Computed values

According to mBJ, Mg2SSe (R-3m) has an electron effective mass m* of 0.36 m_0. At the LDA level, Cs3ZnBr5 (I4/mcm) shows an electron effective mass m* of 0.35 m_0. At the GGA-PBEsol level, Pt2GeSi (P2_1/m) shows a lattice constant a of 5.655 Å, a unit cell dimension b of 3.645 Å, a unit cell dimension c of 6.037 Å, a ρ_calc of 13.10 g/cm3, a mean nearest-neighbour distance of 2.441 Å and a β angle of the conventional unit cell of 90.31 deg. According to r2SCAN+rVV10, SnGeO2 (P4/nmm) (+1.5% (001) biaxial strain) has a lattice constant a of 3.737 Å, a unit cell dimension c of 8.997 Å, a ρ_calc of 5.904 g/cm3, a mean nearest-neighbour distance of 2.154 Å, a shortest bond length from Sn to its first coordination sphere of 2.208 Å and a maximum first-shell bond length around tin of 2.208 Å. At the GGA-PBEsol level, LaCo3B4O12 (R32) (+3% (0001) biaxial strain) shows a volume of 9.5 Å³ per atom. At the SevenNet-l3i5 (machine-learned potential) level, LaOs3Si2 (P6/mmm) shows a volume of 17.3 Å³ per atom. According to PET-MAD-S 1.6 (machine-learned potential), Au4SnSb (R3) (at 4 gigapascals) has a volume of 19.8 Å³ per atom. At the optB88-vdW+U level, Ta3VO10 (Pm) (at 15 gigapascals) shows a computed smallest direct gap of 2.218 eV. At the r²SCAN level, Ba3RuMnO7 (I4mm) shows a computed E_CBM − E_VBM over the mesh k-points only (may exceed the true Eg, taken as 0 if below 0.1 eV) of 0.00 eV. According to PBE+D3(BJ), Ge3Sb4 (P6_3/m) (remark: doubtful: it includes the strain energy of another functional's geometry) has a formation energy of 0.31 eV/atom. According to GGA-PBEsol, BCT-ZnO has a volume of 12.4 Å³ per atom. Measurements on ZnO (P63mc) find a volume of 11.90 Å³/atom (298 K, diffraction). According to CHGNet 0.3.0 (machine-learned potential), calcite LuBO3 (-1% (0001) biaxial strain) has a volume of 11.2 Å³ per atom. When unstrained LuBO3 (R-3c) is measured, the volume is 11.31 Å³/atom (diffraction).